Computed values

dyscrasite (Ag3Sb) (space group Pmm2), uniaxially strained by -1% along [001] by PBEsol => mean atomic volume 18.8 A^3/atom; vs measured: unstrained Ag3Sb (Pmm2): volume = 18.93 Å³/atom (diffraction)